Simulation summary

Compound & Symmetry & experimental value & Theory & Result \\
\hline
CaSrBa$_2$Se$_4$ & P2/m & - & DFT (r2SCAN) & atomic volume 32 Å³ per atom \\
Ga$_2$NAs & R3m & - & WC & mean density of states in a window of roughly ±0.2 eV centred on E$_F$ 0.128 states/eV per atom \\
Ca$_2$AsI & R-3m & a = 4.397 Å & DFT (PBEsol) & D$_{calc}$ 3.927 g/cm3; average nearest-neighbor distance 3.001 Å; cell length a 4.330 Å; cell length c 22.03 Å; average distance from the As site to its 6 nearest neighbors 2.884 Å \\
Na$_2$SeI$_4$ & I4/mmm & - & AK13 & theoretical minimum direct band gap 2.012 eV \\